{"formula": "GaAl₂P₃", "sg": "P3m1", "case": "neutral vacancy on the P sublattice (V_P) (next to 4 Al), supercell of 24 atoms", "xc": "LDA", "remark": "doubtful: the moment doesn't fit the electron count, so bands are partly filled on this k-mesh", "total spin magnetic moment of the cell [μB]": 0.769, "maximum local spin moment [μB]": 0.047}
{"formula": "Ti₂CoZn", "sg": "P4/mmm", "case": "Au on the Zn site (Au_Zn), 1 out of 8", "xc": "r2SCAN", "lattice constant a [Å]": 3.039, "unit cell dimension c [Å]": 6.270, "mean dopant–neighbour distance over the 14 closest atoms [Å]": 2.900, "ΔV/V (per-atom volumes) [%]": 3.238}
{"formula": "filled skutterudite CeRu₄P₁₂", "case": "neutral vacancy on the P sublattice (V_P), supercell of 34 atoms", "xc": "PBEsol", "calculated ε(lowest unoccupied) − ε(highest occupied) [eV]": 0.000}
{"formula": "Fe₄PdPtNi₁₀", "sg": "P2/m", "xc": "MACE-MPA-0 (machine-learned potential)", "bulk modulus B0 [GPa]": 206}
{"formula": "Ta3Mo", "sg": "Immm", "xc": "r2SCAN+SOC", "near-Fermi-level density of states (DOS, window half-width ≈ 0.4 eV) [states/eV per atom]": 0.906}
{"formula": "Pt₇ZnSi₂", "sg": "I4/mmm", "case": "neutral Si self-interstitial (Siᵢ), supercell of 30 atoms", "xc": "r2SCAN+SOC", "near-Fermi-level density of states (DOS, window half-width ≈ 0.4 eV) [states/eV per atom]": 0.368}
{"formula": "CoPt₃Cu₃", "sg": "R3m", "xc": "MACE-MPA-0 (machine-learned potential)", "remark": "without LO-TO splitting", "highest Γ-point phonon frequency [cm-1]": 233}
{"formula": "L21-TiNi₂Al", "case": "(1 1 0) surface, 6.2 Å thick film", "xc": "PBEsol", "workfunction [eV]": 4.3}
{"formula": "Mg₂Sc₂MnS₆", "case": "slab model of the (110) surface, ca. 10 Å thick, in the ordered crystal's own setting", "xc": "BLYP", "E_vac − E_VBM [eV]": 4.4}
{"formula": "Ir₂PdSi₂", "sg": "P4/mbm", "case": "(1 0 0) surface, 17.5 Å thick film", "xc": "r2SCAN", "near-Fermi-level density of states (DOS, window half-width ≈ 0.2 eV) [states/eV per atom]": 0.390}
{"formula": "EuAuAs", "sg": "P6₃/mmc", "case": "(112̄0) surface, 8.8 Å thick film", "xc": "HSE06", "remark": "doubtful", "electron affinity [eV]": 3.5}
{"formula": "delta-SrSiO₃", "case": "Se on the O site (Se_O) (site 7 of 9), 1 out of 18", "xc": "DD-r2SCANH", "calculated maximum bandgap in the neighbourhood of the Fermi energy [eV]": 7.183, "calculated ε(lowest unoccupied) − ε(highest occupied) [eV]": 7.183}
{"formula": "Y₄SnSbSe₂", "sg": "P2/m", "xc": "r2SCAN+SOC", "enthalpy of formation [eV atom⁻¹]": -1.6}
{"formula": "TiV", "sg": "P4/nmm", "case": "(0 0 1) surface, 6.4 Å thick film", "xc": "r2SCAN", "near-Fermi-level density of states (DOS, window half-width ≈ 0.2 eV) [states/eV per atom]": 1.125}
{"formula": "Ba₃VO₆", "sg": "Cmc2₁", "xc": "r2SCAN", "enthalpy of formation [eV atom⁻¹]": -2.8}
{"formula": "BaAuAl₆", "sg": "P4/mmm", "case": "Sn on the Al site (Sn_Al) (5-fold site), 1 out of 24", "xc": "PBEsol", "substitution energy [eV]": -0.3}
{"formula": "palmierite-type Ba₃V₂O₈", "case": "P on the O site (P_O) (5-fold site), 12.5% P doping", "measured": "undoped Ba3V2O8 (R-3m): band gap 3.8 eV (powder, diffuse reflectance)", "xc": "rMS-RPBEl", "calculated maximum bandgap in the neighbourhood of the Fermi energy [eV]": 1.374, "calculated ε(lowest unoccupied) − ε(highest occupied) [eV]": 0.523}
{"formula": "PtCo₃Ni", "sg": "Cm", "xc": "r2SCAN", "volume per atom [Å³/atom]": 12}
{"formula": "H2V2O5", "sg": "C2/m", "xc": "PBEsol", "volume per atom [Å³/atom]": 9}
{"formula": "Mg₈LaZn₄", "sg": "I4/mmm", "case": "neutral vacancy on the Mg sublattice (V_Mg) (12-fold site), supercell size: 52 atoms, reference: pure elements", "xc": "HSE06", "remark": "doubtful: it includes the strain energy of another functional's geometry", "defect formation energy [eV]": 1.3}
{"formula": "Hf₂Ta₃Ge₄", "sg": "P2₁/c", "case": "neutral antisite Ta on the Ge sublattice (Ta_Ge) (next to 1 Ge, 3 Hf and 5 Ta), supercell of 36 atoms", "xc": "HSEsol", "near-Fermi-level density of states (DOS, window half-width ≈ 0.4 eV) [states/eV per atom]": 0.288}
{"formula": "In₄Se₃S", "sg": "P2/m", "case": "2D form, number of layers: 2", "xc": "vdW-DF2", "calculated lowest direct band-gap energy E_dir [eV]": 1.083}
{"formula": "Co₂Pt", "sg": "Pnma", "xc": "MEAM (force field)", "volume per atom [Å³/atom]": 13}
{"formula": "Ba₂GaSn₆", "sg": "Fm3̄m", "case": "Ge on the Ga site (Ge_Ga), 1 out of 4", "xc": "r2SCAN", "remark": "doubtful: the k-mesh, or the interpolation on it, may be too coarse", "mean dopant–neighbour distance over the 6 closest atoms [Å]": 3.014, "ΔV/V (per-atom volumes) [%]": -0.326}